[DFT (r2SCAN)] MnCu14Ge (Amm2): V/N = 12 A^3/atom
[DFT (r2SCAN)] NaY2AgS4 (#74): V/N = 22 A^3/atom
[r2SCAN+rVV10] CsK2BSe3 (Pmmn): V/N = 35 A^3/atom
[DFT (r2SCAN)] MgInGa3 (P21/c): V/N = 21 A^3/atom
[DFT (r2SCAN)] Zr3Au2Zn4 (#12): V/N = 17 A^3/atom
[DFT (r2SCAN)] La4CoRu3Si4 (#115): V/N = 21 A^3/atom
[DFT (r2SCAN)] TiTaInC (#164): V/N = 15 A^3/atom
[DFT (r2SCAN)] Sc4Pd2AuGa (#166): V/N = 19 A^3/atom
[DFT (r2SCAN)] Y3ScPd2 (Immm): V/N = 25 A^3/atom
[DFT (r2SCAN)] CuMgScSe3 (P21/m): V/N = 20 A^3/atom
[r2SCAN+U] Cu2Te2O5Cl2 (#81): V/N = 17 A^3/atom; vs observed: volume = 16.68 Å³/atom (diffraction)
[r2SCAN+rVV10] C19H17NS (#2): V/N = 9 A^3/atom
[r2SCAN+rVV10] Cu(NO3)2·6H2O (P-1): V/N = 8 A^3/atom; vs observed: volume = 8.55 Å³/atom (93 K, diffraction)
[r2SCAN+U] distorted infinite-layer CaFeO2: V/N = 13 A^3/atom; vs observed: CaFeO2 (P4/mmm): volume = 12.69 Å³/atom (diffraction)
[r2SCAN+U] Mg30NiAlO32 (P4/mmm): V/N = 9 A^3/atom
[DFT (r2SCAN)] Sr2NiH4 (#59): V/N = 15 A^3/atom